First-principles data

According to DFT (r2SCAN), LaScAu₄Zn₂ (#166) has a nearest neighbours (Au–Zn) of 2.72 Å, a nearest neighbours (Sc–Au) of 2.77 Å and a nearest neighbours (La–Au) of 3.12 Å.

At the DFT (r2SCAN) level, YScNiRu (#99) shows an electrons per atom (filled shells, Ru 4d) of 7.5 and a band centre from the Fermi level (filled shells, Ru 4d) of -1.99 eV.

According to r2SCAN with spin–orbit coupling, BaLaAgSe₃ (#63) has a valence split off energy of 0.26 eV, a valence spin splitting of 0.00 meV, a valence spin splitting coefficient α of 0.00 eV Å, a conduction spin splitting of 0.00 meV and a conduction spin splitting coefficient α of 0.00 eV Å.

According to DFT (r2SCAN), Ba4SrIn (P4/mmm) has a states at the Fermi level per eV per atom of its element (Ba 5d) of 0.37, a states at the Fermi level per eV per atom of its element (Sr 4d) of 0.24, a states at the Fermi level per eV per atom of its element (In 5s) of 0.028 and a states at the Fermi level per eV per atom of its element (In 5p) of 0.53.

At the r2SCAN+U level, BaMnTeO₆ (#149) shows a quadrupole coupling size (O) of 5.66 MHz and a highest NQR line (O) of 1.51 MHz.

At the r2SCAN+U level, Ba₃MnSb₂O₉ (#15) shows a mean electron mass of 0.41 electron masses.

At the DFT (r2SCAN) level, MgCr2Pd9 (P4/mmm) shows a nearest neighbours (Cr–Pd) of 2.74 Å, a nearest neighbours (Pd–Pd) of 2.75 Å and a nearest neighbours (Mg–Pd) of 2.76 Å.

According to DFT (r2SCAN), CsLiCd3O4 (Cm) has an energy above hull of 15 meV/atom, a cohesive energy of 3.23 eV/atom and a density of 6.25 g/cm³.

At the DFT (r2SCAN) level, LaTiPt2Zn (I-4m2) shows a log moment slope with log volume of 2.83 and a hydrostatic bulk modulus of 123 GPa.

According to r2SCAN+rVV10, Sb2S3 (R-3m) has a mean electron mass of 0.25 electron masses.

At the DFT (r2SCAN) level, BaPdO(AsO₄) (#15) shows a nearest neighbours (As–O) of 1.68 Å, a nearest neighbours (Pd–O) of 1.88 Å and a nearest neighbours (Ba–O) of 2.72 Å.

At the DFT (r2SCAN) level, willemite-type Zn₂GeO₄ shows a bulk modulus of 122 GPa. Experiment gives it a bulk modulus of 117.8 GPa (powder, 295 K, synchrotron X-ray diffraction in a diamond anvil cell).

At the r2SCAN+rVV10 level, Na3PtSb2 (Immm) shows an absorption of a small sphere in water (400 to 700 nm) of 11 μm²/μm³ and an absorption of a small sphere in water (700 to 1350 nm) of 4.6 μm²/μm³.

According to r2SCAN+rVV10, Fr₃H₂Cl (#164) has a mean Bader charge (Fr) of 0.79 e, a mean Bader charge (H) of -0.76 e and a mean Bader charge (Cl) of -0.86 e.

According to DFT (r2SCAN), Hf₂TiPd₄As₄ (#6) has a resistivity times mean free path along worst axis of 219 ×10⁻¹⁶ Ω m².

According to hybrid DFT (HSE06), TaMo₂O₆ (#102) has a calculated band gap of 1.1 eV.

At the r2SCAN+rVV10 level, C16H6S6 (C2/c) shows a distance to the next valence band of 0.00 eV.

At the DFT (r2SCAN) level, Zn2GeAs4 (Pnma) shows a nearest neighbours (As–As) of 2.44 Å, a nearest neighbours (Ge–As) of 2.44 Å and a nearest neighbours (Zn–As) of 2.48 Å.

At the r2SCAN+rVV10 level, Sr₈SbAs₅ (#82) (remark: metallic, and in good metals electrons carry most of the heat) shows a bulk over shear modulus of 1.99, a longitudinal sound speed of 3.81 km/s, a transverse sound speed of 2.09 km/s, a mean sound speed of 2.33 km/s, a Debye temperature of 222 K and a minimum lattice thermal conductivity of 0.45 W/(m K).

According to r2SCAN+rVV10, C16H12N2O8Zn (Fdd2) has a hole mass (along c) of 7.7 m_e.

According to DFT (r2SCAN), TaFe₅ (#216) has a nearest neighbours (Fe–Fe) of 2.38 Å and a nearest neighbours (Ta–Fe) of 2.80 Å.

At the r2SCAN shifted to the HSE06 gap level, CeMgPa₂O₈ (#119) shows an onset of direct absorption at 1 per μm of 3.83 eV, a calculated onset above band gap of 0.16 eV, an onset of direct absorption at 10 per μm of 3.97 eV, a direct absorption at 589 nm of 0.00 per μm and an efficiency of an ideal solar cell 0.5 μm thick by direct absorption of 0.2 %.

At the DFT (r2SCAN) level, CaZr₂Rh₃ (#123) shows a bulk modulus of 114 GPa.

According to DFT (r2SCAN), Sr2NiAsN (P4/mmm) has an energy of formation of -0.9 eV per atom.